DFT results

DFT (PBEsol) run on Bi2Ag2Sr (P4/nmm, #129) finished: V/N = 27.4 A^3/atom
r2SCAN+U run on CrBiLaO6 (Cc, #9) finished: V/N = 14.0 A^3/atom
r2SCAN+rVV10 run on Ba4BiSbO (I4mm) finished: V/N = 36.6 A^3/atom
r2SCAN meta-GGA run on ZrGeO4 (I41/amd, #141) finished: V/N = 11.8 A^3/atom [measured: ZrGeO4 (I41/a): volume = 10.41 Å³/atom (diffraction)]
r2SCAN+rVV10 run on PaRb2F7 (C2/c, #15) finished: V/N = 16.1 A^3/atom [measured: volume = 16.35 Å³/atom (100 K, diffraction)]
r2SCAN meta-GGA run on AlLa3O6 (Cmc21, #36) finished: V/N = 15.6 A^3/atom
r2SCAN meta-GGA run on Sc2SiS (I41/amd, #141) finished: V/N = 19.2 A^3/atom
r2SCAN meta-GGA run on Hf4CO (P21/c, #14) finished: V/N = 15.7 A^3/atom